DFT results

When La3NiN3 (space group P4/mmm) is calculated with DFT (r2SCAN), the bulk modulus is 126 GPa. When D03 Fe₃Si is calculated with DFT-PBEsol, the net spin moment is 1.2 μB/atom. As measured, it has a saturation moment per atom of 1.2 μB (DO3, extrapolated to 0 K). We ran DFT-PBEsol on HfCo6Ge6 (space group P6/mmm) (+1.6% biaxial strain in the (10-10) plane, other dimensions held) and found that its average DOS within approximately ±0.4 eV of the Fermi level is 0.748 states/eV per atom, its E(ε) − E(0) is 9.703 meV per atom and its mean biaxial stress (tension positive) is 7.307 GPa. We ran PET-MAD-S 1.6 (machine-learned potential) on In₂HfF₈ (space group C2/m) (remark: without LO-TO splitting) and found that its highest optical phonon frequency at Γ is 627 cm^-1. We ran DFT-PBEsol on In₃Ni₃Pd₂ (space group P-62m) and found that its formation energy from the elements is -0.2 eV atom⁻¹. When Al₃Cu₃Ag₂Ni₂ (space group Cm) (at 12 GPa) is calculated with DFT-PBEsol, the V/N is 13 Å^3/atom. When C (space group C2/m) is calculated with MACE-MPA-0 (machine-learned potential), the V/N is 6 Å^3/atom. When C (Fd-3m) is measured, the volume is 5.67 Å³/atom (293 K, diffraction). When SnKP (space group P6₃mc) is calculated with DFT (r2SCAN), the V/N is 30 Å^3/atom.